Simulation summary

## N₂SiZn (R3m, no. 160)
PET-MAD-S 1.6+D3(BJ) (machine-learned potential) results
G_VRH: 100.1 GPa
Hill-averaged Young's modulus: 255.8 GPa
elastic constant C11: 355.1 GPa
elastic constant C12: 116.0 GPa
elastic constant C13: 99.84 GPa
elastic constant C33: 387.3 GPa

## Br₂IRbSr (P4/mmm, no. 123)
PET-OMAD-S (machine-learned potential) results
G_VRH: 7.01 GPa
Hill-averaged Young's modulus: 18.43 GPa
elastic constant C11: 44.47 GPa
elastic constant C12: 5.02 GPa
elastic constant C13: 3.72 GPa
elastic constant C33: 35.44 GPa

## MoReS₇SeV₂, two-dimensional crystal, on the lattice of W2MoReSeS7
HSEsol results
net magnetic moment μ: 0.1 Bohr magnetons per atom

## otavite (CCdO₃) (R3̄c, no. 167)
PET-OMAD-S (machine-learned potential) results
V/N: 11 Å^3/atom
experimental value: volume 11.39 Å³/atom (diffraction)

## Ge₂Sc₂Te₅ (P3̄m1, no. 164)
DFT (LDA) results
remark: without LO-TO splitting
highest optical phonon frequency at Γ: 248 1/cm

## CPbTi₂ MAX phase, +0.75% biaxial strain in the (0001) plane
DFT-PBEsol results
density of states N(E) averaged over approximately E_F ± 0.2 eV: 0.537 states/eV per atom
E_strain: 1.295 meV/atom
mean in-plane stress (negative in compression): 2.410 GPa

## Bi₂SeTe₂, two-dimensional crystal, +2.4% biaxial strain in its plane
DFT-PBE results
conduction-band effective mass: 0.09 mₑ

## antiperovskite CInTi₃ (Pm3̄m, no. 221)
PET-OMat-S (machine-learned potential) results
V/N: 15 Å^3/atom

## ordered Mg₀.₂₅Cd₀.₇₅S (P3m1, no. 156)
MACE-MPA-0 (machine-learned potential) results
elastic constant C44: 12.89 GPa

## Cl₂CsTl (P3̄m1, no. 164)
DFT-PBE results
density: 4.321 g/cm³
average nearest-neighbour interatomic distance: 3.358 Å
lattice parameter along the a axis: 4.689 Å
lattice parameter c: 8.237 Å
average Cl-site bond length (6 nearest neighbors): 3.404 Å

## Ge₆Si₅Sn (P3m1, no. 156)
DFT-PBEsol results
remark: doubtful: it includes the strain energy of another functional's geometry
heat of formation: 0.1 eV atom⁻¹

## B2 HfRu (Pm3̄m, no. 221)
revPBE results
density of states N(E) averaged over approximately E_F ± 0.2 eV: 0.231 states/eV per atom
Fermi-surface average of v_F: 6.659 10⁵ m/s
G_VRH: 97.19 GPa
Hill-averaged Young's modulus: 249.9 GPa
elastic constant C11: 370.8 GPa
elastic constant C12: 106.4 GPa

## t-Se
PBEsol+D3(BJ) results
lowest ω_opt(Γ) (< 0 if imaginary): 127.2 1/cm

## Ti2Ta3C5 (C2/m)
DFT (r2SCAN) results
density of states N(E) averaged over approximately E_F ± 0.2 eV: 0.287 states/eV per atom

## HfSn3Se6S2, sheet
DFT-PBE results
conduction-band effective mass: 0.35 mₑ

## BiSbSeTe₂ (R3m, no. 160)
PBE+D3(BJ) results
V/N: 31 Å^3/atom

## LaMg (Pm-3m), on the lattice of LaZn
DFT-PBEsol results
average nearest-neighbour interatomic distance: 3.192 Å
average Mg-site bond length (8 nearest neighbors): 3.192 Å

## AlHO₂, two-dimensional crystal
r2SCAN+D4 results
remark: doubtful: the differences between the cells may be largely numerical noise or rounding
conduction-band effective mass: 0.68 mₑ

## Ag₄GeSb₄Si (Amm2, no. 38)
DFT (LDA) results
density of states N(E) averaged over approximately E_F ± 0.2 eV: 0.342 states/eV per atom

## wurtzite Si₀.₅Ge₀.₅
GFN1-xTB (tight binding) results
V/N: 23 Å^3/atom

## BeSO4 (I-4)
DFT-PBEsol results
remark: without LO-TO splitting
highest optical phonon frequency at Γ: 1114 1/cm

## AsFeNaO₄ (Pnma, no. 62)
DFT (r2SCAN) results
remark: not the ground state
highest spin moment of any atom: 3.428 Bohr magnetons

## Ga3Al3As5Sb (P3m1), -1% biaxial strain in the (0001) plane
DFT-PBEsol results
lattice parameter along the a axis: 4.023 Å
lattice parameter c: 20.00 Å
density: 4.658 g/cm³
average nearest-neighbour interatomic distance: 2.462 Å
minimum distance from Al to its nearest neighbors: 2.459 Å
distance from aluminum to the furthest atom in its first coordination sphere: 2.461 Å

## BrCrS, two-dimensional crystal
DFT-PBEsol results
VBM depth below vacuum: 5.7 eV